The (100) surface of In5PAs2Sb2 [Imm2] (4.4 Å film) was studied in DFT-LDA, where its calculated smallest direct gap equals 1.462 eV.
The (100) face of orthorhombic barium zinc oxysulfide (BaZnOS) [Pca21] (12.5 Å thick) was studied in WC, where its calculated smallest direct gap equals 2.020 eV.
The (001) surface of AgBS2 [C2/c] (11.6 Å film) was studied in HSE, where its calculated smallest direct gap equals 3.338 eV.
Within mTASK, a (010)-oriented monoclinic Cd3Se2Te surface [Cc] (11.4 Å thick) is found to have a calculated smallest direct gap of 2.475 eV.
a (110)-oriented orthorhombic Ag2ZnSiS4 surface [Pmn21] (10.0 Å thick) was studied in HSE, where its calculated smallest direct gap equals 3.092 eV. When bulk Ag2ZnSiS4 (Pc) is measured, the optical gap is 3.28 eV (at an unstated temperature, by diffuse reflectance spectroscopy).
orthorhombic La3PAs2 [Immm] was studied in r²SCAN (remark: doubtful: the gap is so narrow that the bands may be crossed or inverted), where its calculated smallest direct gap equals 0.383 eV.
Within DFT-LDA, trigonal Ca2SF2 [P-3m1] is found to have a calculated smallest direct gap of 3.309 eV.
a (11-20)-oriented rhombohedral InAlAsSb surface [R3m] (4.3 Å thick) was studied in HSE, where its calculated smallest direct gap equals 2.200 eV.
Within HISS, monoclinic MgZn4Se4Te [Cm] is found to have a calculated smallest direct gap of 2.559 eV.
A sheet of GeSbTe [Pnna] (2 layers) was studied in rev-vdW-DF2, where its calculated smallest direct gap equals 0.804 eV.
Within HSE, a (100)-oriented tetragonal double perovskite Cs2AgAuCl6 surface (7.2 Å thick) is found to have a calculated smallest direct gap of 2.638 eV.
a (010)-oriented orthorhombic HgZn2O3 surface [Fdd2] (15.3 Å thick) was studied in optB88-vdW, where its calculated smallest direct gap equals 0.453 eV.